DFT results

We ran DFT-PBEsol on the (100) facet of tetragonal Sr₂TiSnO₆ (I4/m) (8.4 Å thick film) and found that its calculated direct gap Eg,dir is 2.506 eV.

When rhombohedral MnZnTe₂ (R3m) is calculated with DFT-PBE (remark: not the ground state), the largest single-site spin moment (m_max) is 4.476 μ_B.

We ran DFT-PBEsol on the (101̄0) facet of hexagonal HfRe₂ (P6₃/mmc) (9.0 Å thick film) and found that its surface energy σ is 3.15 J/m².

When rocksalt PbSe (Fm3̄m) is calculated with PET-OMat-S (machine-learned potential), the volume per atom is 30.0 Å3/atom. In experiments on it, the volume is 28.71 Å³/atom (diffraction).

When the (010) facet of orthorhombic AlNbO₄ (Pbcn) (5.6 Å thick film) is calculated with r2SCAN+D3(BJ), the IP is 7.76 eV.

We ran DFT-PBE on monoclinic In₂AlGaP₄ (Cm) and found that its average distance between Ga and its 4 nearest neighbours is 2.408 angstrom and its average distance between Al and its 4 nearest neighbours is 2.398 angstrom.

When neutral H in an interstitial position in monoclinic Au₃Ag (C2/m) (calculated in a cell of 36 atoms) is calculated with PBE+D3(BJ), the DOS within ~0.4 eV of EF is 0.262 states/eV per atom.

We ran DFT-PBE on a neutral vacant Li site (site 2 of 6) in hexagonal Li₁₁Mg (P6̄m2) (calculated in a cell of 48 atoms) and found that its DOS within ~0.4 eV of EF is 0.457 states/eV per atom.

We ran DFT-PBEsol on a (110)-cut slab of PbSnTe₂ (parent-cubic {100} orientation, thickness of about 10 Å, with replacement of the outermost tin by zinc) and found that its calculated VBM–CBM gap is 0.00 eV.

When a neutral Si vacancy (site 3 of 3) in Hf2Si3C5 (P3m1) (30-atom cell) is calculated with DFT-r2SCAN, the avg. 1NN radial relaxation around the defect (+ outward, − inward) is 0.282 angstrom and the maximum host-atom displacement is 0.370 angstrom.

We ran DFT-r2SCAN on a (010) film of RhSi (about 9 Å thick, with Ir for the outermost Rh) and found that its DOS within ~0.2 eV of EF is 0.267 states/eV per atom.

When the (100) surface of Ag2S (P43212) (4.5 Å film) is calculated with DFT-r2SCAN, the EA is 4.30 eV. In experiments on Ag2S (P21/c), the electron affinity is 3.66 eV.

When Zr incorporated on the Nb sublattice in cubic pyrochlore Ca₂Nb₂O₇ (1 of 8 replaced) is calculated with DFT-PBEsol, the largest single-site spin moment (m_max) is 0.192 μ_B.

When a neutral vacant K site (site 2 of 2) in monoclinic K₄NaCl₅ (C2/m) (calculated in a cell of 30 atoms) is calculated with DFT-PBEsol, the avg. 1NN radial relaxation around the defect (+ outward, − inward) is 0.131 angstrom and the maximum host-atom displacement is 0.185 angstrom.

When the (100) facet of monoclinic InGaSeTe (C2) (8.4 Å thick film) is calculated with DFT-PBE, the IP is 4.93 eV.

When a sheet of SnSSe (P-3m1) (1 layer) is calculated with PBE+D3(BJ), the cleaving energy is 0.34 J/m².